First-principles data

| Formula | Space group | Case | Theory | Remark | Result | experiment |
|---|---|---|---|---|---|---|
| ferroelectric LiNbO3 | - | - | PBE | - | calculated largest gap near EF 3.534 eV; calculated energy gap between occupied and unoccupied states 3.534 eV | band gap 4.0 eV (approximate value) |
| GaAl5N6 | Cm | neutral Ga-on-Al antisite (site 1 of 5), 36-atom cell | mBJ | - | calculated largest gap near EF 4.934 eV; calculated energy gap between occupied and unoccupied states 4.934 eV | - |
| zinc-blende InN | - | lead on the indium site (Pb_In), sublattice concentration 1/16 | PBEsol | - | calculated largest gap near EF 0.257 eV; calculated energy gap between occupied and unoccupied states 0.000 eV | undoped InN (zincblende, F-43m): band gap 0.61 eV (direct) |
| TiSi2O6 | C2 | F substituting for O (site 3 of 3), 1 in 24 | PBE | - | calculated largest gap near EF 3.521 eV; calculated energy gap between occupied and unoccupied states 0.520 eV | - |
| Al3PAs2 | Imm2, No. 44 | neutral arsenic-on-phosphorus antisite (As_P), 30-atom supercell | HSE06@PBE | - | calculated largest gap near EF 2.122 eV; calculated energy gap between occupied and unoccupied states 2.122 eV | - |
| vacancy-ordered double perovskite Cs2PtI6 | - | gallium on the platinum site (Ga_Pt), sublattice concentration 1/4 | PBE | doubtful | calculated largest gap near EF 0.292 eV | undoped Cs2PtI6 (Fm-3m): optical gap 1.3 eV (powder, UV-vis-NIR with integrating sphere) |
| Mg5Se2Te3 | C2/m, No. 12 | - | PBE0 | - | calculated largest gap near EF 2.377 eV; calculated energy gap between occupied and unoccupied states 2.377 eV | - |
| macedonite (PbTiO3) | - | - | PBEsol | - | calculated largest gap near EF 1.697 eV; calculated energy gap between occupied and unoccupied states 1.697 eV | - |
| Al2GaN3 | I4/mmm, No. 139 | - | HSEsol | - | calculated largest gap near EF 3.938 eV; calculated energy gap between occupied and unoccupied states 3.938 eV | Al2GaN3 (alloy, P63mc): band gap 4.87 eV (film, optical transmittance and reflectance) |
| ScCu2AlO4 | P-3m1 | - | HSE06 | - | calculated largest gap near EF 3.474 eV; calculated energy gap between occupied and unoccupied states 3.474 eV | - |
| 2H-AlN | - | neutral nitrogen self-interstitial (N_i), 36-atom supercell | HSE06@PBE | - | calculated largest gap near EF 1.876 eV; calculated energy gap between occupied and unoccupied states 1.734 eV; total spin moment per cell 1 μ_B; highest spin moment of any atom 0.211 μ_B | undoped AlN (P63mc): band gap 6.02 eV (298 K, direct) |
| SnBiSbTe4 | - | neutral Bi-on-Sb antisite in a sheet, 28-atom cell | HSEsol | - | calculated largest gap near EF 1.036 eV; calculated energy gap between occupied and unoccupied states 1.036 eV | - |